LAK gives CuFeS2 (I-42d) a volume of 19 Å³/atom. When it is measured, the volume is 18.22 Å³/atom (diffraction).
revPBE+D3 gives the sodium titanium oxide Na2Ti6O13 (C2/m, #12) a volume of 12 Å³/atom. Measurements on it find a volume of 12.20 Å³/atom (diffraction).
revPBE gives fcc Pd a volume of 16 Å³/atom. Measurements on it find a volume of 14.71 Å³/atom (diffraction).
B3LYP predicts that delafossite CoPdO2 (R-3m) has a volume of 11 Å³/atom.